First-principles data

Hf2Ti3N5 (R-3m), -1% uniaxial strain along [0001] / PET-OMAD-S (machine-learned potential) / strain energy E_s: 1.003 meV per atom / uniaxial stress (tension positive): -3.138 GPa
SnO (tin(II) oxide) (Pmn2₁), -2% biaxial strain in the (010) plane / LAK / calculated minimum direct energy gap: 2.302 eV [expt.: unstrained SnO (P4/nmm): smallest direct gap = 2.5 eV]
Pb₂LaNaO₆ (P4/mmm) / MACE-MPA-0 (machine-learned potential) / shear modulus (VRH average): 49.93 GPa / E_VRH: 131.5 GPa / elastic modulus C11: 218.0 GPa / elastic modulus C12: 61.28 GPa / elastic modulus C13: 75.60 GPa / elastic modulus C33: 218.2 GPa
ZnMg (P6₃/mmc) / DFT (r2SCAN) (remark: doubtful: it includes the strain energy of another functional's geometry) / formation energy per atom: -0.08 eV per atom [expt.: ZnMg (phase not stated): formation enthalpy = -17.6 kJ/mol]
Ni6Ge2P (P-62m) / DFT (PBEsol) / calculated E_g: 0.00 eV
VCoSi (F-43m), -3% biaxial strain in the (001) plane / DFT (PBEsol) / average electron effective mass: 0.21 m₀
FeCr₂S₄ (iron thiochromite) (Fd3̄m), at 5 GPa / DFT (PBE) / electronic density of states near the Fermi level (within about 0.4 eV): 0.473 states/eV per atom / spin polarization around the Fermi energy: 80.83 % / maximum local spin moment: 2.860 μ_B [expt.: FeCr2S4 (Fd-3m) at ambient pressure: ordered moment = 3.69 μB (for Fe, 4 K, neutron powder diffraction)]
Cs₂SnI₆ (dicesium tin hexaiodide) (Fm3̄m), -0.75% uniaxial strain along [111] / TPSS / average electron effective mass: 0.27 m₀
Al₃PAs₂ (C222₁) / GFN1-xTB (tight binding) / shear modulus (VRH average): 31.77 GPa / E_VRH: 82.51 GPa / highest Gamma-point phonon wavenumber of the calculated cell: 408.0 1/cm / energy relative to the I4̄m2 ordering: -4.186 meV per atom
In₈AsPSb₆ (Imm2), -0.75% uniaxial strain along [100] / PET-OMAD-S (machine-learned potential) / average volume per atom: 32.4 Å^3/atom
LaSr (Cmmm), on the lattice of SrEu / PBEsol+U (remark: doubtful) / electronic density of states near the Fermi level (within about 0.4 eV): 1.930 states/eV per atom
PbO (plumbous oxide) (Pmn2₁), +1.5% biaxial strain in the (010) plane, other dimensions held / DFT (LDA) / calculated E_g: 1.66 eV [expt.: unstrained PbO (phase not stated): band gap = 2.76 eV]